First-principles data

In the lab, FeNi3 (Pm-3m) shows an ordered moment of 2.97 μB (for Fe, neutron diffraction) and an ordered moment of 0.62 μB (Cu3Au type, for Ni, ordered state). We ran DFT-PBE on L12 FeNi3 and found that its local spin moment on Fe is 2.92 Bohr magnetons and its local spin moment on Ni is 0.69 Bohr magnetons.